rSCAN run on Cu3AsP2Cl2 (Fmm2), at a pressure of 6 GPa finished: density of states within about 0.2 eV of the Fermi energy = 0.262 states/eV per atom
PET-OMat-S (machine-learned potential) run on MgSc7 (P-6m2), biaxially strained by +2.4% in the (0001) plane finished: volume per atom = 25 Å³ per atom
PBEsol run on PbSiCO (P3m1) finished: volume per atom = 17 Å³ per atom
HSE06 run on LaYS3 (P3m1), +3.6% uniaxial strain along [0001], other dimensions held finished: theoretical electronic band gap = 3.0 eV [experiment: unstrained LaYS3 (P21/m): band gap 2.0 eV (at an unstated temperature)]
PBEsol run on Co4NiSi10 (Immm), +1.6% biaxial strain in the (001) plane finished: density of states within about 0.4 eV of the Fermi energy = 0.304 states/eV per atom, elastic strain energy = 5.503 meV atom⁻¹, mean in-plane normal stress in the tension-positive convention = 4.530 GPa
PBEsol run on Sr2PbTiO6 (P4mm), +1% [100] uniaxial strain, lateral dimensions fixed finished: mean nearest-neighbour (NN) spacing = 2.099 Å, distance from oxygen to the closest atom in its first coordination shell = 1.746 Å, first-shell O bond distance (max.) = 2.109 Å
PBE run on GaAl2As3 (I-4m2), biaxially strained by -2% in the (001) plane (remark: doubtful) finished: mean clamped-ion dielectric constant = 10.87
r2SCAN run on SnGe2Si3N8 (Pm), biaxially strained by -1.2% in the (010) plane (remark: without LO-TO splitting) finished: highest phonon wavenumber at q = 0 (without LO–TO splitting) = 1053 cm⁻¹
PBE run on BaMn2Sb2 (I4/mmm), -1.2% uniaxial strain along [110] (remark: not the ground state) finished: magnetic moment per atom = 1.5 μB/atom
r2SCAN run on Sc2BiO4I (P4/mmm) finished: theoretical minimum vertical band gap = 2.608 eV
r2SCAN run on Mo2S3Se, free-standing 2D crystal, uniaxial ε = -0.75% along the shortest lattice translation finished: m_e* = 0.47 m0
PBEsol run on InGaS2, sheet, +3% uniaxial strain in its plane, at right angles to a shortest lattice vector, other dimensions held finished: mean nearest-neighbour (NN) spacing = 2.438 Å, thickness excluding van der Waals radii = 4.854 Å, distance from sulfur to the closest atom in its first coordination shell = 2.381 Å, first-shell S bond distance (max.) = 2.503 Å